First-principles data

Compound & Space group & Case & experimental value & Method & Remark & Result \\
\hline
β-As2Te3 & - & -4.5% uniaxial strain along [0001], other dimensions held & unstrained As2Te3 (R-3m): highest zone-centre phonon 198.3 cm⁻¹ (powder, 295 K, Raman scattering) & r2SCAN+D3(BJ) & without LO-TO splitting & top zone-centre optical mode 205 1/cm \\
In4Al3NP6 & R3m, rhombohedral & - & - & r2SCAN meta-GGA & - & lowest q = 0 optical phonon frequency ν_opt (minus sign if imaginary) -95.28 1/cm \\
LuScTa2O8 & P2, monoclinic & - & - & DFT (PBEsol) & - & bulk modulus B 161 GPa \\
Cd3Zn3S2Te4 & P3m1, trigonal & +3.38% shear strain between [1-100] and [0001] & - & GW (G₀W₀@r2SCAN) & - & calculated band-gap energy 1.01 eV \\
In5GaSb5As & P3m1, trigonal & - & - & r2SCAN meta-GGA & - & heat of formation -0.24 eV/atom \\
NaNO2 & Imm2 & at 5 GPa & NaNO2 (Imm2) at ambient pressure: volume 13.92 Å³/atom (diffraction) & DFT (PBEsol) & - & volume 11.5 Å³/atom \\
Cs4TlI4Cl & I4, tetragonal & - & - & PET-OMAD-S (machine-learned potential) & without LO-TO splitting & top zone-centre optical mode 111 1/cm \\
ordered MgS0.6Se0.2Te0.2 & R3m, rhombohedral & - & - & HSE06 hybrid DFT & - & average electron effective mass 0.25 mₑ \\
BaSrPtI & P21/m, monoclinic & - & - & DFT (PBEsol) & - & lowest q = 0 optical phonon frequency ν_opt (minus sign if imaginary) 45.96 1/cm \\
zinc-blende ZnSe & F-43m, cubic & +3% uniaxial strain along [110] & unstrained ZnSe (F-43m): band gap 2.8 eV (bulk) & HSEsol & - & calculated band-gap energy 2.15 eV \\
Ca4H5F3 & P-43m, cubic & - & - & DFT (PBEsol) & - & reciprocal of the direction-averaged inverse hole effective mass 1.352 mₑ; Voigt–Reuss–Hill shear modulus 36.85 GPa; modulus of elasticity (Hill average) 91.82 GPa; maximum zone-centre vibrational frequency of the computational cell 1020 1/cm; CaF2–CaH2 mixing energy (Fm-3m endmembers as reference) 3.906 meV per atom; Poisson's ratio (Hill) 0.246 \\
ordered Mg0.5Cd0.5B2C2 & P2/m, monoclinic & - & - & PET-OMat-S (machine-learned potential) & doubtful: the cell and its end members may not have kept one structure & MgB2C2–CdB2C2 mixing energy (Pnnm endmembers as reference) 9.235 meV per atom \\
hcp Ni & - & +4.5% shear strain between [1-100] and [11-20] & - & CHGNet 0.3.0 (machine-learned potential) & - & strain energy 5.085 meV per atom; σ_shear 3.156 GPa \\
RbAgZnO2 & I4mm, tetragonal & - & - & N12 & - & volume 18.8 Å³/atom \\
H2InI5 & P1, triclinic & - & - & HSE06+D3(BJ) & - & volume 33.9 Å³/atom \\
ordered ScAgAl0.25Ga0.75 & Imm2, orthorhombic & - & - & optPBE-vdW & - & heat of formation -0.42 eV/atom \\
YCo2Ag & P4/mmm, tetragonal & on the lattice of ScCo2Ag & - & r2SCAN meta-GGA & - & electronic density of states near the Fermi level (within about 0.2 eV) 0.569 states/eV per atom; average band velocity magnitude at E_F 3.271 10⁵ m/s; DOS spin polarization near E_F -84.24 %; largest single-site spin moment (m_max) 1.254 μB \\
Cd2Fe3Si & R-3m, rhombohedral & +2.4% biaxial strain in the (0001) plane & - & mBEEF & - & total magnetic moment per atom 1.25 μB/atom \\
ordered Sn0.25Ge0.75S2 & P1, triclinic & - & - & HSE06 hybrid DFT & - & mass density 3.069 g/cm^3; mean nearest-neighbour distance 2.235 Å; a-axis lattice constant 5.914 Å; unit-cell edge length b 6.086 Å; c lattice constant 10.19 Å; average bond length from Sn to its 4 closest atoms 2.421 Å \\
CuAuAg4 & C2/m & - & - & HSE06 hybrid DFT & - & volume 16.8 Å³/atom \\
wurtzite InP & - & - & InP (F-43m): volume 25.03 Å³/atom (diffraction) & TPSS & - & volume 26.3 Å³/atom \\
Fe2NiGa inverse Heusler alloy & - & - & - & r2SCAN meta-GGA & - & electronic density of states near the Fermi level (within about 0.2 eV) 0.480 states/eV per atom; average band velocity magnitude at E_F 4.507 10⁵ m/s; DOS spin polarization near E_F -22.98 %; largest single-site spin moment (m_max) 2.871 μB \\
L1₂-ordered Pt3Ag & - & +2.4% biaxial strain in the (001) plane, other dimensions held & - & HSE06 hybrid DFT & - & calculated band-gap energy 0.00 eV \\
ZnTe & P42/mnm & - & ZnTe (F-43m): volume 28.22 Å³/atom (diffraction) & DFT (PBEsol) & - & volume 29.4 Å³/atom \\